* NaSb (No. 123), +2% biaxial strain in the (001) plane: DFT (PBEsol) cell parameter a 3.302 Å, cell length c 4.772 Å, volumetric mass density 4.619 g/cm3, mean nearest-neighbour distance 3.302 Å, minimum distance from Sb to its nearest neighbors 3.302 Å, longest Sb–neighbour distance in the first coordination sphere 3.338 Å; vs measured: unstrained NaSb (monoclinic, P21/c): density 4.03 g/cm³ (calculated density)
* PbSnO2, sheet, +0.5% uniaxial strain in its plane, at right angles to a shortest lattice vector: DFT (PBE) cell parameter a 4.137 Å, b lattice parameter 7.434 Å, mean nearest-neighbour distance 2.223 Å, out-of-plane distance between the outermost atoms 2.462 Å, minimum distance from Sn to its nearest neighbors 2.179 Å, longest Sn–neighbour distance in the first coordination sphere 2.293 Å
* MoVS₄ (No. 164), +0.5% uniaxial strain along [1-100]: PBE+D3(BJ) cell parameter a 3.154 Å, cell length c 23.62 Å, volumetric mass density 4.505 g/cm3, mean nearest-neighbour distance 2.369 Å, minimum distance from V to its nearest neighbors 2.340 Å, longest V–neighbour distance in the first coordination sphere 2.348 Å
* V₃NiO₄F₄ (No. 40): PBE+U cell parameter a 12.34 Å, b lattice parameter 6.636 Å, cell length c 6.679 Å
* TaW₂N₃ (No. 164), at 9 GPa: DFT (r2SCAN) cell parameter a 3.104 Å, cell length c 7.312 Å, volumetric mass density 16.07 g/cm3, mean nearest-neighbour distance 2.151 Å, mean distance d_avg of the 6 nearest atoms from the W site 2.175 Å
* CuZr (No. 221): DFT (PBEsol) cell parameter a 3.225 Å, volumetric mass density 7.663 g/cm3, mean nearest-neighbour distance 2.793 Å, minimum distance from Zr to its nearest neighbors 2.793 Å, longest Zr–neighbour distance in the first coordination sphere 2.793 Å; vs measured: a = 3.256 Å (reference value quoted for comparison with XRD); CuZr (amorphous, metallic glass): density 7.33 g/cm³
* MnFe₃B₄ (No. 6), +2% biaxial strain in the (001) plane: DFT (PBEsol) cell parameter a 4.084 Å, b lattice parameter 3.011 Å, cell length c 5.228 Å, volumetric mass density 6.863 g/cm3, mean nearest-neighbour distance 1.971 Å, minimum distance from Fe to its nearest neighbors 2.113 Å
* In2GeSiO7 (Cm), +1.6% biaxial strain in the (001) plane: DFT (PBEsol) cell parameter a 6.706 Å, b lattice parameter 8.910 Å, cell length c 4.784 Å, volumetric mass density 5.272 g/cm3, mean nearest-neighbour distance 1.767 Å, minimum distance from O to its nearest neighbors 1.618 Å
* TaMo₃S₆Se₂ (No. 6), +2% biaxial strain in the (001) plane: PBE+D3(BJ) cell parameter a 5.686 Å, b lattice parameter 3.284 Å, cell length c 12.12 Å, volumetric mass density 6.008 g/cm3, mean nearest-neighbour distance 2.446 Å, minimum distance from S to its nearest neighbors 2.415 Å
* InGaN₂ (No. 8), -1.2% biaxial strain in the (010) plane: DFT (PBEsol) cell parameter a 12.28 Å, b lattice parameter 3.373 Å, cell length c 7.847 Å, volumetric mass density 6.743 g/cm3, mean nearest-neighbour distance 1.984 Å, minimum distance from N to its nearest neighbors 1.926 Å
* ErV₆Sn₆ (No. 63): DFT (PBE) cell parameter a 9.272 Å, b lattice parameter 19.02 Å, cell length c 5.497 Å
* AgGa₃ (No. 194): DFT (PBEsol) cell parameter a 5.773 Å, cell length c 4.871 Å, volumetric mass density 7.489 g/cm3, mean nearest-neighbour distance 2.884 Å
* KBiHf₂O₆ (No. 25), +3% uniaxial strain along [010]: DFT (r2SCAN) cell parameter a 4.051 Å, b lattice parameter 8.525 Å, cell length c 4.110 Å, volumetric mass density 8.202 g/cm3, mean nearest-neighbour distance 2.150 Å, minimum distance from Hf to its nearest neighbors 1.990 Å
* monoclinic ZrO₂, +1.5% biaxial strain in the (001) plane: DFT (PBE) cell parameter a 5.269 Å, b lattice parameter 5.324 Å, cell length c 5.320 Å, volumetric mass density 5.575 g/cm3, mean nearest-neighbour distance 2.119 Å, minimum distance from Zr to its nearest neighbors 2.086 Å; vs measured: ZrO2 (P21/c): a = 5.147, b = 5.204, c = 5.313 Å (X-ray powder diffraction, on the paper's own axes); unstrained ZrO2 (monoclinic, P21/c): density 5.7 g/cm³
* Ti₄CoAlN₂ (No. 187), +3% uniaxial strain along [0001]: DFT (r2SCAN) cell parameter a 2.933 Å, cell length c 13.45 Å, volumetric mass density 5.061 g/cm3, mean nearest-neighbour distance 2.247 Å, minimum distance from Ti to its nearest neighbors 2.081 Å, longest Ti–neighbour distance in the first coordination sphere 2.096 Å
* Fe₃NiP₄ (No. 6), +3% uniaxial strain along [100]: DFT (PBEsol) cell parameter a 5.137 Å, b lattice parameter 3.179 Å, cell length c 5.544 Å, volumetric mass density 6.422 g/cm3, mean nearest-neighbour distance 2.210 Å, minimum distance from Ni to its nearest neighbors 2.228 Å
* LaErPAs (No. 160): DFT (PBE) cell parameter a 4.200 Å, cell length c 20.51 Å, volumetric mass density 6.552 g/cm3, mean nearest-neighbour distance 2.925 Å, minimum distance from P to its nearest neighbors 2.890 Å, longest P–neighbour distance in the first coordination sphere 2.987 Å
* In5AlAs6 (P3m1), -2.25% biaxial strain in the (0001) plane: DFT (LDA) cell parameter a 4.128 Å, cell length c 21.00 Å, volumetric mass density 5.629 g/cm3, mean nearest-neighbour distance 2.542 Å, minimum distance from In to its nearest neighbors 2.569 Å, longest In–neighbour distance in the first coordination sphere 2.618 Å
* Pb₆S₅Se (No. 12), -3% biaxial strain in the (100) plane: DFT (PBEsol) cell parameter a 13.52 Å, b lattice parameter 5.758 Å, cell length c 8.147 Å, volumetric mass density 8.139 g/cm3, mean nearest-neighbour distance 2.880 Å, minimum distance from S to its nearest neighbors 2.879 Å
* Ruddlesden–Popper Sr₃V₂O₇ (No. 139), +2% uniaxial strain along [001]: DFT (PBEsol) cell parameter a 3.779 Å, cell length c 20.59 Å, volumetric mass density 5.384 g/cm3, mean nearest-neighbour distance 2.087 Å, minimum distance from V to its nearest neighbors 1.889 Å, longest V–neighbour distance in the first coordination sphere 2.004 Å; vs measured: unstrained Sr3V2O7 (I4/mmm): a = 3.839, c = 20.262 Å (single crystal, single-crystal diffraction)
* TiNbAlC (No. 164), +1.2% uniaxial strain along [1-100]: DFT (LDA) cell parameter a 3.072 Å, cell length c 13.61 Å, volumetric mass density 5.408 g/cm3, mean nearest-neighbour distance 2.297 Å, minimum distance from Nb to its nearest neighbors 2.149 Å, longest Nb–neighbour distance in the first coordination sphere 2.159 Å
* NaInOS (No. 25): DFT (PBE) cell parameter a 3.592 Å, b lattice parameter 3.953 Å, cell length c 5.982 Å, volumetric mass density 3.634 g/cm3, mean nearest-neighbour distance 2.272 Å
* HfZrSnO₆ (No. 156), at 2.5 GPa: DFT (PBE) cell parameter a 3.564 Å, cell length c 9.025 Å, volumetric mass density 8.100 g/cm3, mean nearest-neighbour distance 2.194 Å, minimum distance from Zr to its nearest neighbors 2.196 Å, longest Zr–neighbour distance in the first coordination sphere 2.278 Å
* GeSi₃ (No. 156), -3% biaxial strain in the (0001) plane: DFT (PBE) cell parameter a 3.786 Å, cell length c 6.513 Å, volumetric mass density 3.223 g/cm3, mean nearest-neighbour distance 2.348 Å, minimum distance from Ge to its nearest neighbors 2.361 Å, longest Ge–neighbour distance in the first coordination sphere 2.429 Å